Simulation summary

compound & space group & system & experiment & theory & remark & result \\
\hline
trigonal zinc silicon nitride & P3m1 & under biaxial strain of +1.5% in the (0001) plane & - & PET-OMat-S (machine-learned potential) & without LO-TO splitting & top optical phonon 982 cm⁻¹ \\
rock-salt potassium bromide & - & - & volume 35.69 Å³/atom (diffraction) & r2SCAN+D4 & - & volume 35.6 Å³ per atom \\
monoclinic NiSi8Ti7 & Pm & - & - & PET-OMat-S (machine-learned potential) & - & energy of formation -0.65 eV per atom \\
rhombohedral silver indium sulfide & R-3m & - & - & DFT-PBE & - & energy of formation -0.39 eV per atom \\
PbBaZr2O6 & P4/mmm & +2% uniaxial strain along [100], other dimensions held & - & DFT-PBE & - & theoretical band gap 3.26 eV \\
tetragonal Al2BaHfO6 & P4/mmm & - & - & PW91 & - & volume 10.8 Å³ per atom \\
tetragonal GaLiP2Sr & I-4m2 & [110] axis strained uniaxially by -2% & - & HSE06@PBE & - & theoretical band gap 1.45 eV \\
tetragonal NbO6ScSr2 & I4/m & +3% uniaxial deformation along [100], cell otherwise fixed & - & WC & doubtful & hole mass (harmonic mean over directions) 1.961 m_e \\
orthorhombic HZO & Cmmm & - & - & DFT-PBEsol & - & volume 12.5 Å³ per atom \\
cubic zirconium & Fm-3m & - & Zr (P63/mmc): Poisson's ratio 0.34 (polycrystal, 295 K); Zr (hcp, P63/mmc): shear modulus 36.2 GPa (commercially pure (unalloyed reactor grade and grade 702)), Young's modulus 98 GPa & MACE-MPA-0 (machine-learned potential) & - & shear modulus (Hill average) 19.95 GPa; Young's modulus (Hill average) 55.41 GPa; elastic constant C11 91.10 GPa; elastic constant C12 78.93 GPa; elastic constant C44 41.64 GPa; Poisson's ratio (Hill average) 0.389 \\
trigonal Mo2S4Se2W & P3m1 & [1-100] axis strained uniaxially by +2.25% & - & GFN1-xTB (tight binding) & doubtful: it relaxed to a cell whose proportions differ from the given one's by over 8% & volume 18.2 Å³ per atom \\
hexagonal NNa6P & P-6m2 & - & - & PET-MAD-S 1.6 (machine-learned potential) & - & lowest optical phonon at the zone centre (negative if imaginary) 54.22 cm⁻¹ \\
monoclinic MgO8W2Zn & P2 & - & - & DFT-PBEsol & - & hole mass (harmonic mean over directions) 2.342 m_e \\
beta-silicon tetrabromide & - & under biaxial strain of +1% in the (100) plane & - & HSE06@PBE & - & theoretical smallest direct gap 5.439 eV \\
monoclinic CdGe4Mg3O8 & Pm & - & - & DFT-PBE & - & mean distance from the Ge site to its 4 nearest neighbours 2.187 Å \\
indium antimonide-IV & Cmcm & +1.6% uniaxial deformation along [001], cell otherwise fixed & - & DFT-PBEsol & - & mean distance to the nearest neighbour 2.991 Å; shortest distance from Sb to its first shell of neighbours 2.944 Å; longest distance from Sb to its first shell of neighbours 3.733 Å \\
cubic barium yttrium tantalate & - & - & band gap 4.6 eV (powder, diffuse reflectance) & GW (G0W0@PBE) & - & theoretical smallest direct gap 4.803 eV \\
trigonal MoN2Nb & P-3m1 & +3% uniaxial deformation along [0001], cell otherwise fixed & - & DFT-r2SCAN & - & density of states within about 0.2 eV of the Fermi level 0.413 states/eV per atom \\
Ta2Nb2VMoN6 & P-6 & - & - & DFT (LDA) & - & energy of formation -1.55 eV per atom \\
cubic Co12CuGd & Fm-3c & - & - & PBE+U & - & largest spin moment on one atom 7.010 μB \\
LiIn & P4/mmm & - & - & DFT-PBEsol & without LO-TO splitting & top optical phonon 304 cm⁻¹ \\
orthorhombic Ge2MoSi2V & F222 & - & - & DFT-PBE & - & energy of formation -0.23 eV per atom \\
orthorhombic N2TiV & Pmm2 & - & - & SevenNet-l3i5 (machine-learned potential) & - & energy of formation -1.32 eV per atom \\
monoclinic GaInN2 & Cm & [001] axis strained uniaxially by -0.5% & - & GFN1-xTB (tight binding) & - & volume 14.9 Å³ per atom \\
rhombohedral Al3O6V & R3 & under biaxial strain of +1% in the (0001) plane & - & PET-OMat-S+D3(BJ) (machine-learned potential) & - & energy relative to the unstrained cell 2.808 meV/atom; mean in-plane stress, positive in tension 4.887 GPa \\
rhombohedral GaInSe2 & R3m & [1-100] axis strained uniaxially by +1.5% & - & rev-vdW-DF2 & - & energy relative to the unstrained cell 1.130 meV/atom; uniaxial stress, positive in tension 0.926 GPa \\
tetragonal LaNbO8Si2 & I-4m2 & under biaxial strain of +0.75% in the (001) plane & - & PBE0@PBE & - & theoretical smallest direct gap 5.110 eV \\
rhombohedral Bi2Sb2Se3Te3 & R3m & [1-100] axis strained uniaxially by -2% & - & PBE+D3 & - & theoretical band gap 0.23 eV \\
FePtPdNi & Pmmm & -0.75% biaxial strain in the (010) plane & - & DFT-PBEsol & - & longest distance from Fe to its first shell of neighbours 2.686 Å; strain normal to the (010) plane 0.851 % \\
monoclinic MoS6Te2W3 & Pm & - & - & PET-OMAD-S+D3(BJ) (machine-learned potential) & - & energy of formation -0.78 eV per atom \\
orthorhombic FeNa2O3 & Cmc2_1 & - & - & LDA+U & doubtful & mean electron mass 9.30 electron masses \\
SnZnO2 & P-6m2 & on the lattice of CuZnO2 & - & DFT-PBE & - & density of states within about 0.2 eV of the Fermi level 0.211 states/eV per atom; mean Fermi velocity 5.226 10⁵ m/s \\